DFT results

| Crystal | Space group | Case | Theory | Remark | Result | expt. |
|---|---|---|---|---|---|---|
| Mn3Fe2Co | - | (010) film, about 8 Å thick (on the ordered crystal's own axes), with Ni for the outermost Mn | r2SCAN | - | near-Fermi-level density of states (DOS, window half-width ≈ 0.2 eV) 0.685 states/eV per atom; spin polarisation in the vicinity of the Fermi level -42.30 %; maximum local spin moment 3.921 μ_B | - |
| MoZr2SnS8 | C2/m | neutral vacant Zr site, 24-atom cell, from the pure elements | PET-MAD-S 1.6 (machine-learned potential) | - | E_form 7.2 eV | - |
| Rb2NaInF6 | Fm-3m | neutral F interstitial, 30-atom cell, from the pure elements | PBEsol | - | E_form 0.7 eV | - |
| (100) CuPt2Y surface | I4/mmm | 8.2 Å film | HSE06 | - | calculated E_g 0.0 eV | - |
| Cr3Nb2Si | P63/mmc | - | r2SCAN | - | formation energy -0.2 eV/atom | - |
| HfGe3Si2N8 | C2/m | P-on-N substitution (next to 1 Ge, 1 Hf and 2 Si), 1 in 16 | MN15-L | - | calculated maximum gap around the Fermi energy 0.836 eV; calculated E_LUMO − E_HOMO 0.836 eV | - |
| Pd5Al3 | Pbam | - | PBEsol | - | near-Fermi-level density of states (DOS, window half-width ≈ 0.4 eV) 0.330 states/eV per atom | - |
| (001) Rh2Ta surface | Cmcm | 3.9 Å film | r²SCAN+SOC | doubtful: it includes the strain energy of another functional's geometry | γ_surf 2.7 J m-2 | - |
| triclinic cupric tungstate | P-1 | - | HISS | not the ground state | maximum local spin moment 0.811 μ_B | ordered moment = 0.67 μB (for Cu) |
| (100) NiNa2RbO2 surface | I4/mmm | 9.3 Å film | HISS | doubtful: this k-mesh is coarse for a metal | valence band maximum below the vacuum level 3.6 eV | - |
| Ga3Zr7Hf3Sb3 | P-62m | neutral Ga on the Hf site, 32-atom cell | r2SCAN | - | average outward displacement of the defect's nearest neighbors -0.041 angstrom; largest atomic shift in the host crystal 0.153 angstrom | - |
| (100) TiSrN2 surface | P4/nmm | 13.5 Å film | vdW-DF3-opt2 | - | calculated E_g 1.2 eV | bulk TiSrN2 (P4/nmm): band gap = 1.63 eV (polycrystal, optical absorption edge) |